## La3Mg2 (I4/mmm)
optB86b-vdW results
volume: 31.4 Å³/atom

## Cd2Sr (Imma)
r²SCAN results
volume: 29.0 Å³/atom
experiment: volume = 28.46 Å³/atom (diffraction)

## Pd5SrSe (P4/mmm)
r²SCAN results
volume: 18.0 Å³/atom

## NiTlS (I41/a)
r2SCAN+rVV10 results
remark: the magnetic order is undecided
net moment: 0.32 μB/atom